First-principles data

Calculations on palladium on the copper site (Pd_Cu) in monoclinic Co2Cu (space group No. 10) (with 25% palladium) with DFT (PBEsol) yield a lattice constant a of 4.386 angstrom, a lattice parameter b of 2.477 angstrom, a unit-cell edge length c of 6.116 angstrom, an average bond length at the dopant site (12 nearest neighbors) of 2.523 angstrom and a volumetric strain based on volume per atom of 3.267 %.
Calculations on monoclinic AgPS3 (space group No. 12) with DFT (PBE) yield a lattice constant a of 10.94 angstrom, a lattice parameter b of 7.292 angstrom, a unit-cell edge length c of 7.746 angstrom, a density ρ of 3.092 g cm⁻³, an average nearest-neighbor distance of 2.158 angstrom and a cell angle beta (conventional cell) of 125.2 deg. Experiment gives it a = 11.21, b = 6.998 Å (X-ray diffraction, on the paper's own axes).